According to SevenNet-l3i5 (machine-learned potential), LuBiAl2O6 (P4/mmm) has a cell volume per atom of 10 Å3/atom.
At the r²SCAN level, Zr5W2 (R-3m) shows a cell volume per atom of 21 Å3/atom.
According to TASK, TlGaF6 (R-3) (-1.5% equibiaxial strain in (0001)) has an electron effective mass of 0.70 mₑ.
According to PBEsol, MgCoIrSn (F-43m) has a magnetization M of 0.1 μB/atom.
According to PBEsol, Nb2Pd2GeSi (Pmc21) has a theoretical band gap of 0.0 eV.
At the WC level, Sr2Pd4As3Sb (P-4m2) (remark: doubtful: it includes the strain energy of another functional's geometry) shows an E_f of -0.8 eV atom⁻¹.
According to PBEsol, YCuO3 (Pm-3m) has an E_f of -1.9 eV atom⁻¹.
According to WC, Ru4PtGa5 (P4/mmm) has a theoretical band gap of 0.0 eV.
According to r²SCAN, Cu4NiSi2S7 (C2) (at 3 GPa) has a cell volume per atom of 17 Å3/atom. In experiments on Cu4NiSi2S7 (C2) at ambient pressure, the volume is 17.69 Å³/atom (diffraction).
According to r2SCAN+D3(BJ), Lu2SeO5 (Aem2) has a cell volume per atom of 14 Å3/atom.
According to PBEsol, RuAu5 (C2/m) has an E_f of 0.2 eV atom⁻¹.
According to r²SCAN, Na3Ag3Bi2 (R-3m) (remark: doubtful) has an electron effective mass of 0.12 mₑ.